Computed values

rock-salt zirconium nitride, P incorporated on the N sublattice, substitution level 1/16 / r2SCAN meta-GGA / density of states within about 0.4 eV of the Fermi energy: 0.317 states/eV per atom
orthorhombic Th3Co3Sn2Pb in Amm2 / r2SCAN meta-GGA / density of states within about 0.4 eV of the Fermi energy: 0.448 states/eV per atom / ThCoSn–ThCoPb mixing energy (P-62m endmembers as reference): -3.792 meV atom⁻¹
Ga2AlN3 in P3m1, C substituting for N (site 1 of 6), 5.56% C / DFT-LDA (remark: doubtful) / net μ_spin per cell: 0.000 Bohr magnetons / maximum atom-resolved spin moment: 0.000 Bohr magnetons
β-tin nitride in P6_3/m, (0001) surface plane, 6.9-Å-thick slab / DFT (PBE) / average nearest-neighbor distance ⟨dNN⟩: 2.016 Å / film thickness measured between the outermost atomic centers: 5.977 Å / closest atom–atom distance: 1.979 Å
L10 iron palladium / BLYP / total magnetic moment per atom: 1.61 μB per atom [measured: Fe0.5Pd0.5 (alloy, Fm-3m): saturation moment per atom = 1.586 μB]
monoclinic ordered LiAlSe0.5S1.5 in Pm / DFT (PBE) / mass density: 2.366 g/cm3 / average nearest-neighbor distance ⟨dNN⟩: 2.266 Å / a-axis lattice constant: 6.684 Å / b: 3.862 Å / c: 6.971 Å / angle between the a and c axes of the conventional cell: 108.6 °
CrB-type niobium monoboride, (001) surface plane, 9.5-Å-thick slab / DFT (PBEsol) / surface energy per unit area: 3.56 J/m²
IrPtGeSi in Pmc21, (010) surface, 18.2 Å film / optB86b-vdW / density of states within about 0.2 eV of the Fermi energy: 0.189 states/eV per atom
cubic nickel antimony sulfide in P2_13, (001) surface plane, 11.7-Å-thick slab / DFT (PBEsol) / average nearest-neighbor distance ⟨dNN⟩: 2.352 Å / film thickness measured between the outermost atomic centers: 10.40 Å / closest atom–atom distance: 2.247 Å
hexagonal lithium nitride in P6/mmm, (10-10) surface plane, 9.4-Å-thick slab / HSE06@PBE / E_vac − E_CBM: 1.80 eV
1T'-molybdenum ditelluride / PBE+D3(BJ) / average volume per atom: 24.0 Å^3/atom [measured: MoTe2 (P63/mmc): volume = 24.96 Å³/atom (diffraction)]
trigonal CdMnTe2 in P-3m1, (11-20) surface plane, 4.1-Å-thick slab / DFT (PBEsol) / ionization potential (IP): 5.11 eV